Simulation summary

B2 TiCu, started as CsCl type | PBE | density: 6.360 g/cm³ | mean distance to the nearest neighbour: 2.663 Å | lattice constant a: 3.075 Å | shortest distance from Cu to another atom: 2.663 Å; vs lab value: TiCu (amorphous): density = 6.25 g/cm³
rhombohedral MnCoNi6 [R-3m, rhombohedral] | LDA | density of states within about 0.2 eV of the Fermi level: 1.464 states/eV per atom | spin polarisation near the Fermi level: -27.40 % | largest spin moment on one atom: 2.846 μB
orthorhombic Ca2NiAlO5 [Ima2, orthorhombic] | PBE+U | net moment: 0.11 μB/atom
tetragonal ordered FeNi2Ge0.5Si0.5 [P4/mmm, tetragonal], +1% biaxial strain in the (001) plane | LDA | strain normal to the (001) plane: -1.386 %
tetragonal ZnO (zinc oxide) [P42/mnm, tetragonal], -0.5% biaxial strain in the (001) plane | HSE06@PBE | theoretical band gap: 2.50 eV; vs lab value: unstrained ZnO (hexagonal, P63mc): band gap = 3.35 eV
AlB2-type yttrium diboride, -3% uniaxial strain along [11-20] | LDA | volume: 11.3 Å³/atom; vs lab value: unstrained YB2 (P6/mmm): volume = 11.98 Å³/atom (diffraction)
MoTe2 (molybdenum ditelluride), sheet | r2SCAN | electron affinity: 3.95 eV
tetragonal ordered Hf0.5Ti0.5Sn0.5Si0.5O4 [I-4m2, tetragonal] | PBE | hole mass (harmonic mean over directions): 1.463 m_e